{"compound": "hafnium nitride Hf₈N", "space_group": "P3̄m1", "method": "r2SCAN", "modulus of elasticity in shear [GPa]": 77, "modulus of elasticity [GPa]": 192}
{"compound": "zinc hydride ZnH₂", "space_group": "I4̄2d", "method": "r2SCAN, harmonic", "min ω_opt(Γ) (r2SCAN, < 0 if imaginary) [cm-1]": 140, "highest Γ-point phonon frequency without LO-TO splitting (r2SCAN) [cm-1]": 1707, "r2SCAN minimum phonon frequency ω_min over cell-doubling modes (< 0 if imaginary) [cm-1]": 43, "max. imag. phonon freq. (r2SCAN, listed as negative, 0 if none) [cm-1]": 0, "phonon cutoff frequency from r2SCAN [cm-1]": 1718, "mean phonon wavenumber at the r²SCAN level [cm-1]": 756}
{"compound": "potassium palladium hydride K₃PdH₃", "space_group": "P4₂/mnm", "method": "r2SCAN", "volume [Å³ per atom]": 21.1, "observed": "volume = 21.54 Å³/atom (diffraction)"}
{"compound": "calcium scandium oxide Ca₉Sc₂O₁₂", "space_group": "C2/m", "system": "(201̄) surface", "method": "r2SCAN", "remark": "may be polar", "surface energy [J/m²]": 1.33}
{"compound": "rubidium palladium sulfide Rb₂PdS", "space_group": "Cmcm", "method": "HSE06 with spin-orbit coupling", "calculated energy band gap [eV]": 1.20}
{"compound": "intermetallic Cu₉Sn₈Bi₃", "space_group": "R3̄m", "method": "r2SCAN+rVV10", "bulk modulus [GPa]": 84}
{"compound": "intermetallic BaLa₃Ga₄", "space_group": "Pmm2", "method": "r2SCAN+rVV10", "ρ [g/cc]": 5.90, "formation energy with respect to competing phases [meV per atom]": 54, "atomization energy per atom [eV per atom]": 3.98, "electronic DOS g(EF) [per eV per atom]": 0.75}
{"compound": "BaLaH₂OCl", "space_group": "P4/nmm", "system": "substitutional K impurity at the Ba site", "method": "the study of a defect (r2SCAN+rVV10, against HSE06's band edges)", "dopant formation energy at mid-gap [eV]": 1.65}
{"compound": "lutetium actinium sulfide LuAcS₃", "space_group": "Cmcm", "system": "substitutional Br impurity at the S site", "method": "a hydrogen-like model (on r2SCAN+rVV10's band mass)", "remark": "a hydrogen-like estimate", "HSE06 energy separation between the deepest defect level and the nearest band edge [eV]": 0.02, "ionisation energy of the Br donor (E_CBM − ED) from HSE06 [eV]": 0.02}
{"compound": "Ba4SnTe5", "space_group": "I4", "system": "interstitial H", "method": "r2SCAN, against HSE06's band edges", "depth of the donor charge transition level from the CBM [eV]": 1.26, "acceptor energy level EA measured from the top of the valence band [eV]": 1.10, "depth of the defect's deepest level from the nearer band edge [eV]": 1.10, "defect formation energy of interstitial hydrogen in the +1 charge state for EF at the top of the valence band [eV]": 0.63}
{"compound": "titanium tantalum carbide TiTa₃C₄", "space_group": "Pm3̄m", "system": "(100) surface", "method": "RPBE", "adsorption energy of atomic hydrogen at the GGA-RPBE level [eV]": 0.23}
{"compound": "GdSn22SbO48", "space_group": "Cmm2", "method": "PBEsol, on the structure from r2SCAN", "clamped-ion dielectric permittivity ε(∞)": 4.67}
{"compound": "samarium cobalt oxide SmCoO₃", "space_group": "R3̄c", "system": "without spin polarization", "method": "r2SCAN+U", "enthalpy of formation [eV per atom]": -2.53}
{"compound": "MgZn4S5", "space_group": "Pmn21", "system": "ion: Mn2+", "method": "r2SCAN+U, scaled to measurement", "photoluminescence (PL) emission energy of divalent manganese from r2SCAN with a Hubbard U correction [eV]": 1.79}
{"compound": "intermetallic CuAu", "space_group": "I4₁/amd", "method": "r2SCAN", "modulus of elasticity in shear [GPa]": 23, "modulus of elasticity [GPa]": 66, "observed": "CuAu (fcc, Fm-3m): Young's modulus = 102.97 GPa (polycrystal)"}
{"compound": "Li6Nb7O14", "space_group": "P63/m", "method": "SCAN", "calculated energy band gap [eV]": 0.00}
{"compound": "Be₂Ga₅P₅Se₂", "space_group": "R3m", "method": "HSE06 with spin-orbit coupling where it matters, at 300 K", "hole density-of-states effective mass (HSE06) [m₀]": 0.77}
{"compound": "intermetallic La₆Ni₂Bi", "space_group": "Immm", "method": "r2SCAN", "enthalpy of formation [eV per atom]": -0.37}
{"compound": "VW2B4", "space_group": "Immm", "method": "r2SCAN", "site magnetic moment (max.) [Bohr magnetons]": 0.47, "μ0M [T]": 0.00, "unsigned degree of spin polarisation at EF [%]": 0.00, "lowest energy among non-FM spin configurations, referenced to FM [meV per magnetic atom]": -11}
{"compound": "BiGeSbO6", "space_group": "P-31c", "method": "HSE06", "calculated smallest direct gap [eV]": 4.23, "calculated SOC-corrected band gap [eV]": 3.21, "ρ [g/cc]": 7.26, "formation energy with respect to competing phases [meV per atom]": -9}
{"compound": "Ti₉GeAs₈", "space_group": "P6̄m2", "method": "r2SCAN+rVV10", "calculated energy band gap [eV]": 0.00}
{"compound": "MgSnN2", "space_group": "P-4m2", "method": "an optimally tuned hybrid with spin-orbit coupling", "calculated energy band gap [eV]": 2.19, "observed": "MgSnN2 (alloy, Fm-3m): band gap = 2.3 eV"}
{"compound": "scandium tantalum carbide ScTaC₂", "space_group": "Fd3̄m", "method": "r2SCAN", "bulk modulus [GPa]": 245}
{"compound": "iron aluminum boride Fe₄AlB₄", "space_group": "Immm", "method": "r2SCAN", "enthalpy of formation [eV per atom]": -0.29}
{"compound": "MnGa₁₅As₁₅Se", "space_group": "Cm", "method": "r2SCAN", "magnetic moment [μ_B/atom]": 0.00}
{"compound": "technetium germanide Tc₃Ge", "space_group": "P4₂/mnm", "method": "PBEsol", "modulus of elasticity in shear [GPa]": 125, "modulus of elasticity [GPa]": 327}
{"compound": "Cs₃HfIBr₆", "space_group": "P4/mbm", "method": "HSE06", "calculated smallest direct gap [eV]": 3.86, "calculated SOC-corrected band gap [eV]": 3.53}
{"compound": "hafnium silver carbide Hf₃AgC₂", "space_group": "P6₃/mmc", "method": "r2SCAN", "ρ [g/cc]": 12.03, "formation energy with respect to competing phases [meV per atom]": 51, "atomization energy per atom [eV per atom]": 6.93, "electronic DOS g(EF) [per eV per atom]": 0.55}
{"compound": "copper nickel zirconium telluride CuNiZrTe₂", "space_group": "P3m1", "method": "r2SCAN+rVV10", "volume [Å³ per atom]": 21.3}
{"compound": "scandium indium aluminum oxide ScInAl₂O₆", "space_group": "R3", "method": "r2SCAN", "volume [Å³ per atom]": 10.0}
{"compound": "beryllium gallium oxide BeGa₂O₄", "space_group": "R3̄", "method": "HSE06", "calculated smallest direct gap [eV]": 4.99, "calculated SOC-corrected band gap [eV]": 4.99, "ρ [g/cc]": 4.52, "formation energy with respect to competing phases [meV per atom]": -3}
{"compound": "magnesium manganese iron hydride Mg₄Mn₄Fe₃H₂₂", "space_group": "P4̄3m", "method": "r2SCAN", "magnetic moment [μ_B/atom]": 0.00}